First-principles data

Crystal & Symmetry & System & Theory & Remark & Bulk elastic modulus [GPa] & lab value \\
\hline
FrK$_{2}$AgAu$_{2}$As$_{2}$ & #12 & - & DFT (PBEsol) & - & 26 & - \\
FeOCl & P2/c & - & rVV10 & - & 45 & FeOCl (FeOCl type, Pmmn): bulk modulus 45 GPa (6 K, XRD equation of state) \\
Ti2W3Ni & C2 & - & MACE-MPA-0 (machine-learned potential) & doubtful: the cell is unstable against strain in DFT & 226 & - \\
LaTiP2 & R-3m & - & PET-MAD-S 1.6 (machine-learned potential) & - & 90 & - \\
hexagonal WC & P-6m2 & - & hybrid DFT (HSE06) & - & 426 & bulk modulus 383.8 GPa (polycrystal, ultrasonic velocities to 14 GPa) \\
La$_{3}$Cu$_{4}$Sn$_{4}$ & #217 & - & PET-OMat-S (machine-learned potential) & - & 69 & - \\
TaV3Ni4 & Pmm2 & - & PET-OMat-S (machine-learned potential) & - & 198 & - \\
Zr$_{2}$Au$_{4}$Cd$_{3}$ & #12 & - & PET-MAD-S 1.6 (machine-learned potential) & - & 106 & - \\
Cs$_{2}$PdMgBr$_{6}$ & #139 & - & PET-MAD-S 1.6 (machine-learned potential) & - & 18 & - \\
AgIn3As2S2 & P-4m2 & - & DFT (LDA) & - & 65 & - \\
BaBiPO6 & P312 & - & DFT (LDA) & - & 107 & - \\
TiSe$_{2}$ (titanium diselenide) & #166 & - & vdW-DF2 & - & 29 & - \\
CrMo$_{3}$C$_{2}$N$_{2}$ & #187 & - & MACE-MPA-0 (machine-learned potential) & - & 386 & - \\
Sb2S3 & P21/m & - & SOGGA & - & 29 & Sb2S3 (Pnma): bulk modulus 27.2 GPa (300 K, synchrotron powder XRD) \\
VFeIr$_{2}$ & #47 & - & DFT (r2SCAN) & doubtful & 260 & - \\
Cs$_{2}$PdF$_{6}$ & #225 & fixed Fr$_{2}$PdF$_{6}$ cell & PET-MAD-S 1.6 (machine-learned potential) & - & 18 & - \\